1. TiNi$_3$ (Pmmn, #59), at 15 GPa: r²SCAN lattice constant a 3.992 Å, lattice constant b 4.951 Å, lattice constant c 4.366 Å, density 8.620 g/cm³, mean distance to the nearest neighbour 2.444 Å, shortest distance from Ti to its first shell of neighbours 2.478 Å
2. Cd4ZnS5 (I-4m2), -0.8% biaxial strain in the (001) plane: r²SCAN lattice constant a 4.039 Å, lattice constant c 29.48 Å, density 4.662 g/cm³, mean distance to the nearest neighbour 2.485 Å, shortest distance from S to its first shell of neighbours 2.369 Å, longest distance from S to its first shell of neighbours 2.538 Å
3. Pb$_4$MgS$_2$Se$_3$ (R$\bar{3}$m, #166): HSE lattice constant a 4.201 Å, lattice constant c 51.90 Å, density 7.248 g/cm³, mean distance to the nearest neighbour 2.937 Å
4. rhombohedral S (R-3), at 2 GPa: HSE06+D3 lattice constant a 10.50 Å, lattice constant c 4.087 Å, density 2.456 g/cm³, mean distance to the nearest neighbour 2.040 Å, shortest distance from S to its first shell of neighbours 2.040 Å, longest distance from S to its first shell of neighbours 2.040 Å [experiment: S (R-3) at ambient pressure: a = 10.818, c = 4.28 Å; S (epsilon rhombohedral (S6 rings), R-3) at ambient pressure: density = 2.14 g/cm³]
5. Nb$_5$Mo$_4$Co (P4/mmm, #123): r²SCAN lattice constant a 3.206 Å, lattice constant c 15.77 Å, density 9.291 g/cm³, mean distance to the nearest neighbour 2.753 Å
6. TiSSe (C2, #5), I212121 order: r²SCAN lattice constant a 8.024 Å, lattice constant b 10.29 Å, lattice constant c 5.634 Å, density 3.185 g/cm³, mean distance to the nearest neighbour 2.314 Å
7. HfTa2W8 (C2/m): r²SCAN lattice constant a 16.43 Å, lattice constant b 3.194 Å, lattice constant c 7.210 Å, density 18.32 g/cm³, mean distance to the nearest neighbour 2.744 Å, β of the conventional cell 105.4 °
8. ScSb$_3$Se$_4$Te$_2$, freestanding sheet: r²SCAN lattice constant a 4.065 Å, lattice constant b 7.153 Å, mean distance to the nearest neighbour 2.785 Å, height between the outermost atoms 6.887 Å, shortest distance from Se to its first shell of neighbours 2.671 Å, longest distance from Se to its first shell of neighbours 3.242 Å
9. Ga4SbAs3 (Cm), +3% uniaxial strain along [001]: r²SCAN lattice constant a 15.25 Å, lattice constant b 4.049 Å, lattice constant c 7.271 Å, density 5.262 g/cm³, mean distance to the nearest neighbour 2.492 Å, shortest distance from Ga to its first shell of neighbours 2.467 Å
10. La5SbBi4 (I4/m), +2% uniaxial strain along [001]: r²SCAN lattice constant a 10.47 Å, lattice constant c 6.771 Å, density 7.390 g/cm³, mean distance to the nearest neighbour 3.297 Å, shortest distance from La to its first shell of neighbours 3.284 Å, longest distance from La to its first shell of neighbours 3.385 Å
11. Mg$_2$GeSiO$_6$ (Cc, #9), +1.2% uniaxial strain along [001]: r²SCAN lattice constant a 9.511 Å, lattice constant b 8.860 Å, lattice constant c 5.136 Å, density 3.856 g/cm³, mean distance to the nearest neighbour 1.748 Å, shortest distance from Mg to its first shell of neighbours 2.001 Å
12. C$_6$H$_{10}$F$_6$N$_2$Si (P2/c, #13), at 4 GPa: HSE06+D3 lattice constant a 5.275 Å, lattice constant b 10.70 Å, lattice constant c 8.905 Å, density 2.053 g/cm³, mean distance to the nearest neighbour 1.257 Å, shortest distance from C to its first shell of neighbours 1.078 Å
13. IrCo$_4$Ni$_2$ (R3m, #160), -2% biaxial strain in the (0001) plane: r²SCAN lattice constant a 2.500 Å, lattice constant c 43.21 Å, density 11.61 g/cm³, mean distance to the nearest neighbour 2.464 Å, shortest distance from Co to its first shell of neighbours 2.449 Å, longest distance from Co to its first shell of neighbours 2.634 Å
14. FeCoSi (Pnma, #62), +2.4% biaxial strain in the (010) plane: GGA-PBEsol lattice constant a 4.915 Å, lattice constant b 3.646 Å, lattice constant c 7.203 Å, density 7.351 g/cm³, mean distance to the nearest neighbour 2.310 Å, shortest distance from Co to its first shell of neighbours 2.282 Å [experiment: FeCoSi (Pnma): a = 4.942, b = 3.776, c = 7.172 Å (powder, Guinier X-ray diffraction, on the paper's own axes)]
15. rhombohedral BiAlO$_3$ (R3c, #161), +1% biaxial strain in the (11-20) plane: HSE lattice constant a 5.399 Å, lattice constant c 13.49 Å, density 8.367 g/cm³, mean distance to the nearest neighbour 1.944 Å, shortest distance from Bi to its first shell of neighbours 2.247 Å, longest distance from Bi to its first shell of neighbours 2.593 Å [experiment: unstrained BiAlO3 (R3c): a = 5.375, c = 13.391 Å (powder); unstrained BiAlO3 (perovskite, R3c): density = 8.201 g/cm³ (from unit-cell volume)]
16. Al$_4$GaN$_4$As (I$\bar{4}$m2, #119): r²SCAN lattice constant a 3.268 Å, lattice constant c 23.38 Å, density 4.104 g/cm³, mean distance to the nearest neighbour 1.970 Å, shortest distance from As to its first shell of neighbours 2.353 Å, longest distance from As to its first shell of neighbours 2.353 Å
17. FeB-type zirconium monogermanide, at 8 GPa: r²SCAN lattice constant a 6.967 Å, lattice constant b 3.840 Å, lattice constant c 5.324 Å, density 7.641 g/cm³, mean distance to the nearest neighbour 2.644 Å, shortest distance from Ge to its first shell of neighbours 2.586 Å
18. C$_{10}$H$_{12}$O$_8$ (P$\bar{1}$, #2): r2SCAN+D3(BJ) lattice constant a 4.908 Å, lattice constant b 7.201 Å, lattice constant c 8.591 Å, density 1.530 g/cm³, mean distance to the nearest neighbour 1.167 Å, shortest distance from C to its first shell of neighbours 1.082 Å
19. GeSi2C3 (P3m1): r2SCAN+rVV10 lattice constant a 2.778 Å, lattice constant c 10.47 Å, density 3.913 g/cm³, mean distance to the nearest neighbour 1.820 Å
20. MgV$_5$O$_{12}$ (C2, #5), -2% uniaxial strain along [100]: HSE lattice constant a 9.797 Å, lattice constant b 9.109 Å, lattice constant c 5.784 Å, density 3.228 g/cm³, mean distance to the nearest neighbour 1.712 Å, shortest distance from Mg to its first shell of neighbours 2.042 Å
21. BaCo$_2$Ge$_2$ (I4/mmm, #139): GGA-PBEsol lattice constant a 3.966 Å, lattice constant c 11.96 Å, density 7.072 g/cm³, mean distance to the nearest neighbour 2.509 Å [experiment: a = 4.086, c = 11.779 Å (X-ray diffraction)]
22. VAu$_2$ (Cmcm, #63), -4.5% uniaxial strain along [100]: GGA-PBEsol lattice constant a 8.038 Å, lattice constant b 4.871 Å, lattice constant c 4.823 Å, density 15.65 g/cm³, mean distance to the nearest neighbour 2.668 Å, shortest distance from Au to its first shell of neighbours 2.656 Å [experiment: VAu2 (Cmcm): a = 8.482, b = 4.81, c = 4.684 Å (diffraction, on the paper's own axes)]
23. Ge$_5$C$_7$ (Cm, #8), -1.2% biaxial strain in the (001) plane: r²SCAN lattice constant a 10.31 Å, lattice constant b 2.965 Å, lattice constant c 9.369 Å, density 5.624 g/cm³, mean distance to the nearest neighbour 1.769 Å, shortest distance from C to its first shell of neighbours 1.580 Å
24. Nb3Ru (Pm-3n), -1% uniaxial strain along [111]: r²SCAN lattice constant a 5.137 Å, density 9.304 g/cm³, mean distance to the nearest neighbour 2.641 Å, shortest distance from Nb to its first shell of neighbours 2.569 Å, longest distance from Nb to its first shell of neighbours 3.153 Å, mean transverse strain 0.382 %